When AlBNP (P3m1, no. 156) is calculated with GW (G₀W₀@PBE), the computed smallest direct gap is 2.372 eV.
When lithium niobite (LiNbO2) (at 8 GPa) is calculated with PET-MAD-S 1.6 (machine-learned potential), the mean κ_lat (T = 300 K) is 22.61 W m⁻¹ K⁻¹, the in-plane (⊥ c) lattice thermal conductivity at 300 K is 30.45 W m⁻¹ K⁻¹, the c-axis κ_lat at 300 K is 6.946 W m⁻¹ K⁻¹ and the average lattice thermal conductivity of the isotopically pure crystal at 300 K is 22.83 W m⁻¹ K⁻¹.
When scandium monoarsenide (Fm-3m, no. 225) (on the lattice of ScP) is calculated with DFT (PBEsol), the density of states N(E) averaged over approximately EF ± 0.2 eV is 0.136 states/eV per atom, the intraband plasma frequency ωp (isotropic average) is 3.552 eV and the ρ0λ averaged over transport directions is 31.11 10⁻¹⁶ Ω m².
When zircon-type yttrium orthoarsenate is calculated with PET-OMAD-S (machine-learned potential) (remark: without LO-TO splitting), the highest phonon wavenumber at q = 0 (without LO–TO splitting) is 851 1/cm. As measured, it has a highest zone-centre phonon of 896 cm⁻¹ (Raman).